Calculated properties

- PdNi2 (P-3m1, No. 164): rSCAN net magnetic moment 0.62 μB/atom
- Co6PdNi (Pmm2): DFT (r2SCAN) net magnetic moment 1.49 μB/atom
- bcc Fe (Im-3m): DFT (PBEsol) net magnetic moment 2.14 μB/atom; vs experiment: saturation moment per atom 2.2 μB (bcc, 0 K)
- triple perovskite barium cobalt niobate, +4.5% shear strain between [0001] and [11-20]: GAM net magnetic moment 0.20 μB/atom; vs experiment: unstrained Ba3CoNb2O9 (P-3m1): saturation moment per atom 0.14 μB (powder, in a saturating field, 0.64 K, high-field VSM)